When tetragonal Pt3In (I4/mmm) is calculated with SOGGA, the volume is 15.8 Å³ per atom. As measured, Pt3In (Pm-3m) has a volume of 15.86 Å³/atom (diffraction).
We ran DFT (PBEsol) on tetragonal B3N2P (I-4m2) ((110) biaxial strain, ε = +0.75%) and found that its volume is 7.7 Å³ per atom.